Simulation summary

orthorhombic MgSiN2 (Pna21) | LDA | lattice constant a 5.246 Å | lattice constant b 6.421 Å | lattice constant c 4.960 Å | density 3.197 g/cm³ | mean distance to the nearest neighbour 1.816 Å | shortest distance from N to its first shell of neighbours 1.729 Å [experiment: a = 5.282, b = 6.459, c = 4.986 Å (293 K, powder XRD, on the paper's own axes), density 3.12 g/cm³ (X-ray density, X-ray powder diffraction)]
rutile nickel difluoride | r²SCAN | lattice constant a 4.644 Å | lattice constant c 3.063 Å | density 4.861 g/cm³ | mean distance to the nearest neighbour 1.989 Å | shortest distance from Ni to its first shell of neighbours 1.989 Å | longest distance from Ni to its first shell of neighbours 2.006 Å [experiment: a = 4.651, c = 3.084 Å (tetragonal), density 4.72 g/cm³ (pycnometry in benzene)]
magnesium sulphide (P6₃mc), -2% isotropic strain within the (0001) plane | PBEsol | lattice constant a 3.923 Å | lattice constant c 26.47 Å | density 2.123 g/cm³ | mean distance to the nearest neighbour 2.425 Å | shortest distance from Mg to its first shell of neighbours 2.423 Å | longest distance from Mg to its first shell of neighbours 2.443 Å [experiment: unstrained MgS (Fm-3m): density 2.7 g/cm³]
TaNbC₂ (P6̄), -1.2% isotropic strain within the (0001) plane | PBEsol | lattice constant a 5.183 Å | lattice constant c 6.062 Å | density 10.52 g/cm³ | mean distance to the nearest neighbour 2.152 Å | shortest distance from C to its first shell of neighbours 2.139 Å | longest distance from C to its first shell of neighbours 2.188 Å
CoVAsP (P3m1), 1.5 GPa | PBEsol | lattice constant a 3.293 Å | lattice constant c 5.572 Å | density 6.848 g/cm³ | mean distance to the nearest neighbour 2.299 Å | mean distance from the Co site to its 6 nearest neighbours 2.278 Å
In₄TeSe₂S (P3m1) | PBE+D3(BJ) | lattice constant a 4.061 Å | lattice constant c 16.59 Å | density 5.445 g/cm³ | mean distance to the nearest neighbour 2.674 Å
LiBe₂PbGe (P4/nmm) | PBE | lattice constant a 3.914 Å | lattice constant c 11.12 Å | density 5.946 g/cm³ | mean distance to the nearest neighbour 2.561 Å
hcp magnesium metal, 4 GPa | r²SCAN | lattice constant a 3.086 Å | lattice constant c 5.001 Å | density 1.957 g/cm³ | mean distance to the nearest neighbour 3.070 Å | shortest distance from Mg to its first shell of neighbours 3.070 Å | longest distance from Mg to its first shell of neighbours 3.086 Å [experiment: Mg (hcp, P63/mmc) at ambient pressure: a = 3.209, c = 5.213 Å (293 K); Mg (hex, P63/mmc) at ambient pressure: density 1.74 g/cm³]